{"compound": "Mg4CuAg3Sb4", "space_group": "I-4c2", "method": "r²SCAN+rVV10", "D_calc [g/cc]": 6.27, "ΔE vs. competing phases [meV per atom]": 36, "E_coh [eV/atom]": 2.93}
{"compound": "BaGeAs2O6", "space_group": "R-3", "method": "HSE06", "calculated bandgap [eV]": 4.06}
{"compound": "Li2ZnSnTe4 (112)", "space_group": "I-4", "method": "r²SCAN+rVV10", "surface energy γ [J/m²]": 0.48}
{"compound": "AlCrZr12N16", "space_group": "P4/mmm", "method": "r2SCAN", "plasma energy (minimum over polarisation directions) [eV]": 4.77, "Ep,mid/Ep,max of the three principal plasma energies": 1, "solar absorption efficiency of a flat surface [%]": 47, "luminous transmittance in daylight (200 nm film) [%]": 6, "Q_LSP (−ε′/ε″) at 555 nm": 0.00, "spectral reflectance at 555 nm [%]": 10}
{"compound": "WZ aluminum arsenide", "method": "HSE06", "calculated bandgap [eV]": 2.39, "expt.": "AlAs (F-43m): band gap 2.23 eV (4 K)"}
{"compound": "Sc2TiO5", "space_group": "Cmcm", "method": "r2SCAN", "modulus of elasticity in shear [GPa]": 70, "Young's modulus E [GPa]": 185}
{"compound": "NbMo3N2", "space_group": "P4mm", "method": "PBEsol", "mean atomic volume [Å^3/atom]": 11.9}
{"compound": "Na3NdCl6", "space_group": "R3", "method": "r²SCAN+rVV10", "D_calc [g/cc]": 2.69, "ΔE vs. competing phases [meV per atom]": 46}
{"compound": "La4Si3 (211)", "space_group": "I-43d", "method": "r2SCAN", "surface energy γ [J/m²]": 0.99}
{"compound": "ThOSe", "space_group": "P4/nmm", "system": "temperature: 300", "method": "r²SCAN+rVV10", "phonon thermal conductivity along the c axis at room temperature from r2SCAN Boltzmann transport calculations [W/m-K]": 4.87}
{"compound": "Cu6Mn13Al5Te24", "space_group": "C222", "method": "r²SCAN+rVV10, Reuss's bound at 300 K", "r2SCAN Reuss-averaged bulk modulus at room temperature [GPa]": 47.6}
{"compound": "Y2ScIrS6 (112)", "space_group": "P21/c", "method": "r2SCAN", "surface energy γ [J/m²]": 0.87}